SrMg2Cu2 in I4/mmm, no. 139 by rev-vdW-DF2 (remark: doubtful: it includes the strain energy of another functional's geometry) => energy of formation -0.11 eV/atom
CuTlS2 in P-4m2, no. 115 by r2SCAN => volume 22.3 Å³/atom; vs measured: CuTlS2 (I-42d): volume = 21.87 Å³/atom (diffraction)